DFT results

When tetragonal MoO4Sb [I4_1md] is calculated with HSE06, the calculated E_gap is 0.20 eV.

When HfTiSe3 [P-31m] is calculated with r2SCAN+rVV10, the largest atom-resolved magnetic moment is 0.89 μ_B, the magnetization is 0.00 T and the absolute DOS spin polarization at EF is 0.00 %.

When tetragonal CoFeLaP2 [I-4m2] is calculated with PBEsol, the density is 6.84 g cm⁻³, the E_compound − E_competing phases is -16 meV/atom and the electronic DOS g(EF) is 0.46 per eV per atom.

We ran r2SCAN on Co3MnO8 [P-3m1] and found that its density is 5.68 g cm⁻³, its E_coh is 4.57 eV atom⁻¹ and its electronic DOS g(EF) is 0.519 per eV per atom.

When hexagonal Ir3U2Zn [P6_3/mmc] is calculated with r2SCAN, the E_form is -0.63 eV atom⁻¹.

When the (112) surface of Ca2SnS4 [Cmcm] is calculated with r2SCAN+rVV10, the VBM depth below vacuum is 5.66 eV.

We ran a learned potential, on a structure that the potential relaxed and DFT didn't on trigonal Al3P2Si [P-3m1] and found that its volume of the MLFF-optimized structure without DFT optimization is 20.66 Å^3/atom, its formation energy from a machine-learning potential on its own relaxed structure without DFT relaxation is -0.266 eV atom⁻¹ and its MLIP energy above competing phases (MLIP-relaxed structure, no DFT relaxation) is 244 meV/atom.

When monoclinic MnScTi2 [C2/m] is calculated with r2SCAN, the density is 4.66 g cm⁻³, the E_compound − E_competing phases is 54 meV/atom, the E_coh is 4.16 eV atom⁻¹ and the electronic DOS g(EF) is 0.81 per eV per atom.

We ran r2SCAN on TaRe2C2 [R-3m] and found that its bulk elastic modulus is 372 GPa.

We ran r2SCAN on orthorhombic NiPd6Se4 [P2_12_12] and found that its bulk elastic modulus is 115 GPa.

When tetragonal FeHfS5Zr [P4/nmm] is calculated with r2SCAN+rVV10, the density is 5.21 g cm⁻³, the E_compound − E_competing phases is 300 meV/atom, the E_coh is 5.31 eV atom⁻¹ and the electronic DOS g(EF) is 0.33 per eV per atom.

When Cu2RhTiO6 [P21] is calculated with r2SCAN, the E_form is -1.54 eV atom⁻¹.

In the lab, MgO3V (Cmmm) shows a volume of 13.88 Å³/atom (diffraction). When orthorhombic MgO3V [Imma] is calculated with r2SCAN+U, the volume is 10.9 Å^3/atom.

When a (10-14)-oriented surface of rhombohedral CoFe2Mn2 [R3m] is calculated with r2SCAN, the specific surface energy is 2.12 J/m^2.

We ran r2SCAN+rVV10 on a (20-1)-oriented surface of monoclinic In4Mg3Te9 [C2] (remark: may be polar) and found that its specific surface energy is 0.54 J/m^2.

We ran r2SCAN+U+rVV10 on Ni2SnO5 [Cc] and found that its largest atom-resolved magnetic moment is 1.53 μ_B, its magnetization is 0.00 T, its absolute DOS spin polarization at EF is 0.00 % and its min(E_non-FM) − EFM is -7 meV per magnetic atom.

When hexagonal CoGeNi [P6_3/mmc] is calculated with r2SCAN, the energy gain ΔE of the spin-spiral (SS) state vs. the lowest collinear state is 0.0 meV per magnetic atom, the spin-spiral twist rate q is 0 ° per nm and the deviation from collinearity of the nearest mutually rotated spins in the spin spiral is 0.00 degrees.

When triclinic C2CaO6Sn [P-1] is calculated with r2SCAN+rVV10, the magnetization M is 0.00 μ_B/atom.

We ran r2SCAN+rVV10 on monoclinic P4PtSi2 [C2/m] (NM calculation) and found that its E_form is -0.39 eV atom⁻¹.

When orthorhombic Co2FeRuS5 [Pca2_1] is calculated with r2SCAN+rVV10, the volume is 16.8 Å^3/atom.

We ran r2SCAN on Li2O [P63/mmc] and found that its magnetization M is 0.00 μ_B/atom.

We ran r2SCAN+U on CaLaCoRuO6 [P21] and found that its volume is 12.0 Å^3/atom.

In the lab, As2Se3 (phase not stated) shows a formation enthalpy of -102.6 kJ/mol. We ran r2SCAN+D4 on As2Se3 [P21/m] and found that its E_form is -0.11 eV atom⁻¹.

We ran r2SCAN on monoclinic Hf2NbO6 [P2_1/c] and found that its volume is 11.4 Å^3/atom.

We ran r2SCAN+U on triclinic BaCl6Ni2 [P-1] and found that its calculated direct band gap is 3.23 eV.

When CeOs2 [Fd-3m] is calculated with r2SCAN, the modulus of elasticity in shear is 24 GPa and the modulus of elasticity is 70 GPa.

When BaSiAs2S6 [P21/c] is calculated with r2SCAN, the density is 3.08 g cm⁻³ and the E_coh is 3.80 eV atom⁻¹.

We ran r2SCAN on a (001)-oriented surface of monoclinic MnPd [P2_1/c] and found that its vacuum work function is 4.13 eV.

When triclinic BaMgMoO5 [P-1] is calculated with r2SCAN, the density is 4.52 g cm⁻³, the E_compound − E_competing phases is 71 meV/atom and the E_coh is 5.69 eV atom⁻¹.

When orthorhombic Cu6InP3 [Pmm2] is calculated with r2SCAN+rVV10, the E_compound − E_competing phases is 33 meV/atom and the E_coh is 3.92 eV atom⁻¹.

When the (116) surface of Zr3Co2Pd2Sn3 [I-4m2] is calculated with r2SCAN, the vacuum work function is 4.13 eV.

When NiMnTi2O6 [R3] is calculated with r2SCAN+U, the largest atom-resolved magnetic moment is 4.14 μ_B, the magnetization is 0.00 T and the min(E_non-FM) − EFM is -4 meV per magnetic atom.